Task: estimate the PBEsol result for BaAl2B2O7 [R32] (+3% biaxial strain in the (0001) plane).
Answer: theoretical band gap 4.59 eV
In the lab, unstrained BaAl2B2O7 (R32) shows an optical gap of 6.19 eV.

Q: What does TPSS give for GaN (-1% uniaxial deformation along [1-100])?
A: The theoretical band gap is 1.86 eV.
As measured, unstrained GaN (hexagonal, P63mc) has a band gap of 3.4 eV.

Q: What does SCAN give for In2B3N5 [Fmm2] (at 1 GPa)?
A: The electron effective mass is 0.50 m_e.

Task: estimate the HSE06@PBE result for WMoO6 [P4/n] (+1.5% biaxial strain in the (001) plane).
Answer: theoretical band gap 1.78 eV

Task: estimate the r²SCAN+D3(BJ) result for Ru3Pd2Ge2Si3 [Cmmm].
Answer: volume 13.3 Å³/atom

Task: estimate the optB88-vdW result for trigonal ordered Sn0.875Si0.125C [#156].
Answer: theoretical band gap 0.00 eV

Task: estimate the PBEsol result for trigonal Si2CGe [#156] (-1% isotropic strain within the (0001) plane).
Answer: volume 14.9 Å³/atom

Task: estimate the LDA result for cubic PbCNi3 [#221] (cell parameters taken from MgCNi3).
Answer: bulk modulus 316 GPa

Task: estimate the SevenNet-0 (machine-learned potential) result for tetragonal B2PAs [#115].
Answer: volume 12.8 Å³/atom

Task: estimate the GFN1-xTB (tight binding) result for Si2GeN4 [P21/m] (-1% uniaxial strain along [100]).
Answer: volume 11.8 Å³/atom

Q: What does HSE06@PBE give for orthorhombic PbRb2O3 [#63] (+1.6% [100] uniaxial strain, lateral dimensions fixed)?
A: The theoretical smallest direct gap is 2.755 eV.

Task: estimate the LDA result for trigonal AlBP2 [#164].
Answer: density of states within about 0.2 eV of the Fermi level 0.299 states/eV per atom